DFT results

* MnRhCoGa [F-43m]: DFT (LDA) E_form -0.28 eV atom⁻¹
* α-copper indium diselenide: DFT-PBEsol average volume per atom 24.0 A^3/atom; vs experiment: volume = 24.29 Å³/atom (diffraction)
* LaYOs4 [Pmma], m/n superlattice, m = 2, n = 2: DFT-PBEsol B0 208 GPa
* SrPt3C [P4mm]: PET-OMAD-S (machine-learned potential) B0 166 GPa
* Pt2Ag5Au5 [Pmmm], 1 + 1 superlattice: PET-MAD-S 1.6 (machine-learned potential) B0 118 GPa
* CuNi [P-6m2], 3 + 3 superlattice: PBEsol+DMFT max. long-lived d moment (PM state) 0.327 μB, largest instantaneous d-shell magnetic moment 1.040 μB, QP mass enhancement 2.164
* NbCoNi4 [F-43m]: DFT (r2SCAN) net spin moment 0.35 Bohr magnetons per atom
* Ta2WMn [P4/mmm]: SevenNet-0 (machine-learned potential) E_form -0.21 eV atom⁻¹
* Mg4Ru2CuAg [P4/mmm], m/n superlattice, m = 2, n = 2: DFT (r2SCAN) E_form -0.02 eV atom⁻¹
* ScZrN2 [P4/mmm]: DFT (r2SCAN) average volume per atom 11.7 A^3/atom
* HfZrTi2Ge8 [Pmm2], m/n superlattice, m = 1, n = 1: MS2 calculated E_gap 0.00 eV
* CoAlSi [P4/nmm]: WC (remark: doubtful: it includes the strain energy of another functional's geometry) E_form -0.50 eV atom⁻¹
* CaCoRuSiGe [P4mm], m/n superlattice, m = 2, n = 2: DFT-PBEsol mean density of states in a window of roughly ±0.4 eV centred on EF 0.655 states/eV per atom
* Ba4Cu3Ag3 [P21/m], 2 + 2 superlattice: vdW-DF (remark: doubtful: it includes the strain energy of another functional's geometry) E_form -0.25 eV atom⁻¹
* Co2TeSeS2 [P2_1], m/n superlattice, m = 2, n = 2: MACE-MPA-0 (machine-learned potential) isotropic shear modulus μ (Hill approximation) 59.28 GPa, Young's modulus E in the Hill approximation 150.0 GPa, νH 0.265, aggregate compressional wave velocity VP 5.337 km/s, polycrystalline transverse sound velocity 3.016 km/s, Debye temperature derived from elastic moduli 392.3 K
* Fe3AlSiGe [P4/mmm], m/n superlattice, m = 1, n = 1: HSE12 calculated E_gap 0.00 eV